DFT results

Calculations on NbW3Se5Te3 (Cm) ((100)-plane biaxial strain: +3%) with PBE+D3(BJ) yield an energy relative to the unstrained cell of 20.84 meV/atom and a mean in-plane stress, positive in tension of 5.070 GPa. Calculations on ordered FeGe0.25Si0.75 (R3) ((0001)-plane biaxial strain: +1%) with GGA-PBEsol (remark: doubtful: the gap is so narrow that the bands may be crossed or inverted) yield a theoretical smallest direct gap of 0.134 eV. With GGA-PBE, we obtain for LuIn2GaO6 (P-6m2) an elastic constant C44 of 61.63 GPa, a Poisson's ratio (Hill average) of 0.341, a longitudinal speed of sound in a polycrystal of 5.534 km/s, a transverse speed of sound in a polycrystal of 2.720 km/s and an elastic Debye temperature of 384.2 K. Calculations on MgZn2-type BaMg2 with PBE+D3(BJ) (remark: doubtful: the cell isn't fully relaxed) yield a theoretical band gap of 0.00 eV. With GGA-PBE, we obtain for ZrN (Fm-3m) (same cell size and shape as TiN) a density of states within about 0.2 eV of the Fermi level of 0.252 states/eV per atom and a mean Fermi velocity of 12.43 10⁵ m/s. Calculations on Mo3TlTe3 (P6_3/m) ((10-10)-plane biaxial strain: -1%) with GGA-PBEsol yield a lattice constant c of 4.517 Å, a density of 8.373 g/cm³, a mean distance to the nearest neighbour of 2.833 Å, a shortest distance from Te to its first shell of neighbours of 2.807 Å, a longest distance from Te to its first shell of neighbours of 2.841 Å and a strain normal to the (10-10) plane of 0.956 %. Experimentally, unstrained Mo3TlTe3 (Tl2Mo6Se6 type, P63/m) has a = 9.428, c = 4.583 Å (single crystal, X-ray diffraction). Calculations on CsSnF3 (Pm-3m) with GGA-PBEsol yield a shear modulus (Hill average) of 17.84 GPa, a Young's modulus (Hill average) of 47.63 GPa, an elastic constant C11 of 90.90 GPa, an elastic constant C12 of 26.54 GPa, an elastic constant C44 of 11.76 GPa and a Poisson's ratio (Hill average) of 0.335. Calculations on HgSe (P3_221) with PW91 yield a hole mass (harmonic mean over directions) of 2.473 m_e. Experimentally, HgSe (zinc blende, F-43m) has a hole mass of 0.78 m_e. With GGA-PBE, we obtain for cubic ZnTe a theoretical smallest direct gap of 1.094 eV. As measured, it has a band gap of 2.26 eV. Calculations on ordered Mg0.25Zn0.75O (Cm) with SevenNet-l3i5 (machine-learned potential) yield an energy of formation of -1.74 eV/atom. With SevenNet-0 (machine-learned potential), we obtain for ordered Mg0.5Zn0.5O (P3m1) ((0001)-plane biaxial strain: -1.5%) a volume of 12.1 Å³/atom. With GGA-PBE, we obtain for an ultrathin sheet of Mo2ReS5Se (remark: doubtful) a work function of 3.88 eV. With PBE+D3, we obtain for CuInTe2 (I-42d) a volume of 30.5 Å³/atom. In the lab, CuInTe2 (I-42d) shows a volume of 29.33 Å³/atom (diffraction). Calculations on ScHfRu2 (P4/mmm) with AM05 yield a volume of 16.2 Å³/atom. Calculations on CdMnSeTe (R3m) (magnetic moments reversed on every other (10-11) plane) with GGA-PBEsol yield a volume of 28.5 Å³/atom. Calculations on ordered InTe0.5S0.5 (R-3m) with GGA-PBEsol yield a lattice constant a of 4.174 Å, a lattice constant c of 20.18 Å, a density of 6.370 g/cm³ and a mean distance to the nearest neighbour of 2.890 Å.